First-principles data

Co$_{3}$Se$_{4}$ (C2/m, no. 12) / HSE / highest spin magnetic moment among all atomic sites 2.520 μ_B
ZrCa$_{2}$O$_{4}$ (Pbam, no. 55), (010) facet, 9.8 Å thick / rigid-ion Morse (force field) / surface formation energy 1.43 J/m^2
BiSc$_{2}$SbTe$_{6}$ (Pm, no. 6), two-dimensional structure, 2 ML / rVV10 (remark: doubtful) / electron affinity (EA) 3.68 eV
Ni$_{2}$YCaAs$_{2}$ (P$\bar{3}$m1, no. 164), Ca-site Zr, 1 out of 4 / LDA / average DOS within approximately ±0.4 eV of the Fermi level 0.511 states/eV per atom
θ-MnN (I4/mmm), In substituting for Mn, 1 in 16 / r²SCAN / substitution energy 2.56 eV
ZrYN$_{2}$ (R$\bar{3}$m, no. 166), Zr-site Ti, 1 out of 7 / HISS / average DOS within approximately ±0.4 eV of the Fermi level 0.188 states/eV per atom
Sc$_{5}$SiTe$_{4}$ (I4/m, no. 87) / GGA-PBEsol / bulk modulus B$_{0}$ 70 GPa
Mg2Cd2HgTe5 (Cm), P substituting for Te (next to 2 Hg and 2 Mg), 1 in 15 / LDA (remark: doubtful: it includes the strain energy of another functional's geometry) / substitution energy 1.23 eV
NbNiB (P-62m), Fe substituting for Ni, 1 in 9 / r²SCAN / substitution energy 0.15 eV
Co4PtAl5 (P4/mmm), (110) surface, 5.9 Å film / HSE (remark: doubtful: the run may have ended in a false, metastable or unconverged electronic or spin state) / magnetic moment per atom 0.58 Bohr magnetons per atom
Co$_{3}$U$_{2}$Si (P6$_{3}$/mmc, no. 194), (10$\bar{1}$0) facet, 8.7 Å thick / optPBE-vdW / magnetic moment per atom 0.22 Bohr magnetons per atom
ZnNi$_{2}$Mo (P4/mmm, no. 123), (110) facet, 5.6 Å thick / HSE (remark: doubtful: it includes the strain energy of another functional's geometry) / surface formation energy 2.39 J/m^2
La3Cu (Imm2), (100) surface, 5.4 Å film / HSE (remark: doubtful: it includes the strain energy of another functional's geometry) / surface formation energy 0.86 J/m^2
AuMgCa$_{2}$ (P4/mmm, no. 123), (110) facet, 10.2 Å thick / SG4 / calculated E$_{g}$ 0.00 eV
Cu$_{2}$BeI$_{4}$ (I$\bar{4}$2m, no. 121), Cu-site Mg, 1 out of 10 / r²SCAN / total magnetization of the cell 1 μ_B
BiAs3 (R-3m), (0001) surface, 3.7 Å film / WC / calculated minimum direct band gap 0.760 eV
K$_{2}$RbCs$_{3}$Sb$_{2}$ (P3m1, no. 156), K-site Ba (site 1 of 2), 1 out of 8 / r2SCAN+D4 (remark: doubtful: it includes the strain energy of another functional's geometry) / substitution energy -0.40 eV
TiSn3S7Se (R3m), Bi substituting for Sn, 1 in 6 / GGA-PBEsol (remark: doubtful) / total magnetization of the cell 0.465 μ_B / highest spin magnetic moment among all atomic sites 0.032 μ_B
triclinic NbBiO$_{4}$, Bi-site Cu (7-fold site), 1 out of 4 / HSE / calculated largest eigenvalue gap in the neighborhood of the Fermi level 2.110 eV / calculated energy of the lowest unoccupied state relative to the highest occupied state 2.110 eV; vs experiment: NbBiO4 (P-1): optical gap 3.36 eV (at an unstated temperature, by diffuse reflectance, on a polycrystal)
Mn$_{3}$Ta$_{2}$Ge (R$\bar{3}$m, no. 166), neutral Ge vacancy, 24-atom host supercell / PBEsol+DMFT / largest persistent d-electron local moment in the paramagnet 1.408 μ_B / largest equal-time local magnetic moment of any d shell 2.438 μ_B
MoMnV$_{2}$ (P4/mmm, no. 123) / rMS-RPBEl (remark: doubtful: it includes the strain energy of another functional's geometry) / mixing enthalpy with respect to Pm$\bar{3}$m VMo and Pm$\bar{3}$m VMn 71.01 meV/atom
8H-ZnS (P6$_{3}$mc, no. 186), S-site Bi (site 1 of 4), 1 out of 32 / CAM-B3LYP / calculated energy of the lowest unoccupied state relative to the highest occupied state 0.000 eV
WTa$_{2}$TiN$_{4}$ (P3m1, no. 156), Ta-site Nb (site 1 of 2), 1 out of 8 / rMS-RPBEl / average DOS within approximately ±0.4 eV of the Fermi level 0.245 states/eV per atom
Pt$_{2}$YCa (Fm$\bar{3}$m, no. 225), (110) facet, 9.7 Å thick / HSE / calculated E$_{g}$ 0.00 eV